compound, space group, case, theory, remark, result, experiment
tetragonal BiGaPt2Zr2, I-42d, "under biaxial strain of +2% in the (110) plane, other dimensions fixed", PBEsol, -, conduction-band effective mass 0.80 m_e, -
orthorhombic U3O8, Cmmm, +0.75% (010) biaxial strain, r2SCAN, -, average volume per atom 15 Å³ per atom, unstrained U3O8 (C222): volume 15.08 Å³/atom (diffraction)
orthorhombic Au5Cr, Cmmm, uniaxial strain ε = -3.6% along [010], PBEsol, -, cell length a 4.142 Å; b-axis lattice constant 11.82 Å; c lattice constant 4.123 Å; density 17.05 g/cc; avg. NN distance rNN 2.827 Å; minimum distance from Au to its nearest neighbors 2.824 Å, -
trigonal BiInAu3, P3m1, +2% (0001) biaxial strain, r2SCAN, -, cell length a 4.746 Å; c lattice constant 6.033 Å; density 12.91 g/cc; avg. NN distance rNN 2.828 Å; minimum distance from Au to its nearest neighbors 2.795 Å; longest Au–X distance (X = first-shell neighbor) 3.667 Å, -
tetragonal HfZnCu2S4, I-4, -, r²SCANh, -, calculated VBM–CBM gap 2.3 eV, -
rhombohedral Sb2Te3, R-3c, -, r2SCAN, -, reflectance at 589 nm 66.32 %; n at 589 nm 4.159; k at 589 nm 4.772; n at 193 nm 1.025; k at 193 nm 1.610, "Sb2Te3 (trigonal, R-3m): refractive index 9"
orthorhombic B3N2P, Fmm2, P = 2 GPa, LDA, -, average volume per atom 10 Å³ per atom, -
rhombohedral BiCo2MgO6, R3, "under biaxial strain of -3% in the (0001) plane, other dimensions fixed", PBEsol+DMFT, -, long-time d-shell moment in the paramagnet (maximum over sites) 0.156 μ_B; largest unscreened (instantaneous) d-shell local moment 1.219 μ_B; mass enhancement factor 1.221, -
trigonal Al2GaP3, P3m1, -, PBEsol, -, second-order elastic constant C33 169.7 GPa; second-order elastic constant C44 42.39 GPa; isotropic Poisson ratio (VRH) 0.265; Vickers hardness (empirical model) 7.269 GPa; polycrystalline longitudinal elastic wave velocity vl 7.147 km s⁻¹; transverse acoustic velocity vT in polycrystalline form 4.042 km s⁻¹, -
chloranil (C6Cl4O2), -, "under biaxial strain of +4.5% in the (001) plane, other dimensions fixed", HSE06+D3, -, calculated direct band gap 2.710 eV; total energy per atom referenced to zero strain 1.848 meV per atom; mean in-plane stress σ∥ (positive = tensile) 0.470 GPa, -
Ta3Fe2Au, P4/mmm, -, r2SCAN, doubtful: it includes the strain energy of another functional's geometry, formation energy from the elements 0.1 eV/atom, -
orthorhombic Nb2TiZr3Ge4, Amm2, "[001], [010] shear strain component = +6.75%", optB88-vdW, -, calculated VBM–CBM gap 0.0 eV, -
tetragonal ScLiK2Br6, I4/m, -, HSE06, -, average volume per atom 30 Å³ per atom, -
tetragonal Np, P4/nmm, +3.6% (001) biaxial strain, SOGGA11, -, average volume per atom 17 Å³ per atom, unstrained Np (Pnma): volume 19.22 Å³/atom (diffraction)
trigonal Co2BiF9, P321, -, r2SCAN, -, average volume per atom 13 Å³ per atom, -
rhombohedral Al4CdSb4Te, R3m, -, HSE06, -, calculated direct band gap 1.859 eV, -